Calculated properties

According to SCAN0, layered lithium cobaltate (+2.4% [1-100] uniaxial strain) has a calculated lowest direct band-gap energy E_dir of 5.881 eV.
At the M08-SO level, MnMgC2O6 (R-3) (-0.5% equibiaxial strain in (10-10)) shows a largest atomic spin magnetic moment of 4.596 μB.
At the BEEF-vdW level, tau-manganese aluminum shows a net magnetic moment μ of 1.2 Bohr magnetons per atom.
At the LDA level, MoYB4 (P6/mmm) shows an average volume per atom of 10 A^3/atom. Experimentally, MoYB4 (Pbam) has a volume of 10.51 Å³/atom (diffraction).
According to PBEsol, In2CuAgSe2S2 (P1) has a bulk elastic modulus of 63 GPa.
At the PET-MAD-S 1.6+D3(BJ) (machine-learned potential) level, ZrSnPtS6 (P3m1) (+2.25% shear strain between [11-20] and [1-100]) shows a total energy per atom referenced to zero strain of 1.857 meV/atom and a shearing stress (τ) of 1.251 GPa.
At the r2SCAN level, α′-gallium sesquisulfide (Cc) (remark: doubtful: two programs disagree under PBEsol) shows an average distance from each atom to its closest neighbor of 2.247 Å and a shortest bond length from Ga to its first coordination sphere of 2.202 Å.
According to GFN1-xTB (tight binding), Ge5C3 (Cm) (under biaxial strain of +2% in the (001) plane, other dimensions fixed) has an electronic DOS in a window of about ±0.2 eV centered on the Fermi energy of 0.163 states/eV per atom, a total energy per atom referenced to zero strain of 7.182 meV/atom and a mean biaxial stress (tension positive) of 3.500 GPa.
At the LDA level, Ni5Pt (P-6m2) (+0.75% equibiaxial strain in (0001)) shows an average volume per atom of 11 A^3/atom.
According to PBEsol+U, zinc germanium nitride (R-3m) has an orientationally averaged effective hole mass (harmonic average) of 0.670 m0.
According to r2SCAN, NbRu2Fe (I4/mmm) has an average volume per atom of 15 A^3/atom.
According to HSE12s, Cd5ZnSSe5 (R3) (+0.5% biaxial strain in the (0001) plane) has a lowest zone-center optical phonon frequency (negative if imaginary) of 41.01 1/cm.
According to PBEsol, InMg2 (Immm) has an electronic DOS in a window of about ±0.2 eV centered on the Fermi energy of 0.361 states/eV per atom, an average Fermi velocity of 10.50 10⁵ m/s, a shear modulus (VRH average) of 17.66 GPa, an isotropic Young's modulus in the Voigt–Reuss–Hill (VRH) scheme of 46.66 GPa, an isotropically averaged Drude plasma energy of 8.011 eV and a ⟨ρλ⟩ (orientational average) of 10.33 10⁻¹⁶ Ω m².
According to r2SCAN, indium (I4/mmm) (+2% [001] uniaxial strain) has a unit-cell parameter a of 3.263 Å, a lattice parameter c of 4.936 Å, a density of 7.258 g/cm3, an average distance from each atom to its closest neighbor of 3.263 Å, a shortest bond length from In to its first coordination sphere of 3.263 Å and a largest In–ligand distance in the first coordination shell of 3.378 Å. Experiment gives unstrained In (face-centred tetragonal, I4/mmm) a density of 7.31 g/cm³ (293 K). Experiment gives unstrained In (tetragonal, I4/mmm) a = 3.251, c = 4.947 Å (299 K).
At the N12 level, AgAuSc (P4/mmm) shows an electronic DOS in a window of about ±0.4 eV centered on the Fermi energy of 0.410 states/eV per atom.
At the r2SCAN level, MgCdSSe (Cm) shows a CBM effective mass of 0.20 m0.
At the HSE06 level, PbLi2GeSe4 (I-42m) shows a calculated bandgap of 2.4 eV.
According to r2SCAN+rVV10, VMo2Co9 (P-3m1) has an electronic DOS in a window of about ±0.4 eV centered on the Fermi energy of 0.840 states/eV per atom and an E_mix (ref. VCo3 and MoCo3, both Pm-3m) of 15.85 meV/atom.
At the PBEsol level, MgCa4Sr (P4/mmm) shows an elastic stiffness c33 of 19.85 GPa, an elastic stiffness c44 of 14.00 GPa, an isotropically averaged Drude plasma energy of 3.255 eV, a Drude ħω_p (ab-plane component) of 3.483 eV, an ωp ∥ c of 2.743 eV and a ⟨ρλ⟩ (orientational average) of 17.27 10⁻¹⁶ Ω m².
At the PET-OMat-S (machine-learned potential) level, In3Co2 (P-3m1) shows an average volume per atom of 18 A^3/atom.
According to optB88-vdW+U+SOC, manganese(II) telluride (Cmc21) (+1.2% equibiaxial strain in (100)) has a net magnetic moment μ of 0.0 Bohr magnetons per atom.
At the GFN1-xTB (tight binding) level, zirconium trisulfide (P21/m) (remark: doubtful: it relaxed to a cell whose proportions differ from the given one's by over 8%) shows a calculated lowest direct band-gap energy E_dir of 1.182 eV. Experiment gives it a smallest direct gap of 2.57 eV (ZrSe3 type, single crystal, E perpendicular to b, optical absorption).
According to PET-OMat-S (machine-learned potential), Zn6S3Se2Te (R3m) has a formation energy per atom of -0.7 eV/atom.
According to HSE06, MgCu4Zn (F-43m) has a lowest zone-center optical phonon frequency (negative if imaginary) of 70.90 1/cm.